compound	symmetry	system	method	volume [Å³ per atom]	lab value
In2PAs	R3m	+1% uniaxial strain along [11-20]	LAK	28.4	-
MgFe$_6$Ga$_6$ intermetallic	P6/mmm, hexagonal	-	MACE-MPA-0 (machine-learned potential)	14.1	-
ordered AlAs$_{0.5}$Sb$_{0.5}$	P$\bar{4}$m2, tetragonal	-	PET-MAD-S 1.6 (machine-learned potential)	26.1	-
Cr$_2$CdP$_2$O$_{10}$	Fddd, orthorhombic	-	PBE+U	11.1	-
CoNi$_3$Si$_4$ (cobalt nickel silicide)	Pm, monoclinic	+3% uniaxial strain along [010]	GGA-PBE	12.1	-
rock-salt strontium telluride	Fm$\bar{3}$m, cubic	-	MS2	37.5	-
MoReS$_2$Te$_2$	P3m1, trigonal	-	PBE+D3(BJ)	20.0	-
SiSn	Cm	+1% biaxial strain in the (010) plane	GGA-PBEsol	27.1	-
rutile-type zirconium dioxide	P4$_2$/mnm, tetragonal	-	GGA-PBE	13.1	ZrO2 (P21/c): volume 11.74 Å³/atom (diffraction)
monoclinic WZrAs2O2	Cm	-	GGA-PBE	20.2	-
BeZnO$_2$ (beryllium zinc oxide)	P3m1, trigonal	-1% uniaxial strain along [1-100]	GGA-PBE	9.5	-
LiMg$_2$Zn intermetallic	Fm$\bar{3}$m, cubic	-	PBE+D3(BJ)	17.0	-
α-tin	-	-	r²SCAN+D3(BJ)	34.8	volume 34.19 Å³/atom (diffraction)
Cs3La3Si2Br4	Cc	-	r2SCAN meta-GGA	41.3	-
ZnGeAl	P4mm, tetragonal	-	GGA-PBEsol	17.4	-
TaWMo3P5	P3m1	-	DFT-LDA	14.3	-
SnO (stannous oxide)	Pmn2$_1$, orthorhombic	-1% uniaxial strain along [001]	PET-OMat-S+D3(BJ) (machine-learned potential)	17.9	unstrained SnO (P4/nmm): volume 17.48 Å³/atom (diffraction)
ordered AlP$_{0.5}$As$_{0.5}$	R3m, rhombohedral	+1.2% biaxial strain in the (0001) plane	DFT-LDA	21.6	-
Al$_2$GaP$_3$ (aluminum gallium phosphide)	Cc, monoclinic	-1.5% biaxial strain in the (001) plane	GGA-PBEsol	19.9	-
Zr2PO	R-3m	at 7.5 GPa	GGA-PBEsol	14.2	-
Zr$_{10}$SiAsSb$_6$	P$\bar{3}$1m, trigonal	+2% uniaxial strain along [0001]	SevenNet-0 (machine-learned potential)	21.6	-
Na2H6SeSO10	P1	-	MACE-MPA-0 (machine-learned potential)	12.0	-
ordered In$_{0.25}$Ga$_{0.75}$N	P$\bar{4}$m2, tetragonal	-1.2% biaxial strain in the (001) plane	GFN1-xTB (tight binding)	13.7	-
InAl$_2$N$_3$ (indium aluminum nitride)	Cc, monoclinic	+1.5% biaxial strain in the (010) plane	GGA-PBEsol	12.2	-
Cr3Ta3C4	P-3m1	at 5 GPa	PET-OMat-S (machine-learned potential)	11.4	-
Na$_2$Cs$_2$Sb$_2$O$_5$	Cm, monoclinic	-	MACE-MPA-0 (machine-learned potential)	25.7	-
Ta$_6$C$_5$ (tantalum carbide)	C2/m, monoclinic	-	GGA-PBEsol	11.8	-
sarcopside-type Ni$_3$P$_2$O$_8$	-	-	PBE+U	11.0	volume 10.65 Å³/atom (diffraction)
HfZr2TaMo2	Imm2	-	SevenNet-l3i5 (machine-learned potential)	19.6	-
CaCu5-type LaCu5	P6/mmm	-	r2SCAN meta-GGA	15.6	-
ZrSi$_2$N$_4$	Pm, monoclinic	+2% uniaxial strain along [100]	PET-OMAD-S (machine-learned potential)	12.2	-
hexagonal-diamond Ge	P63/mmc	+2.4% biaxial strain in the (0001) plane	SevenNet-l3i5 (machine-learned potential)	24.6	unstrained Ge (Fd-3m): volume 22.63 Å³/atom (diffraction)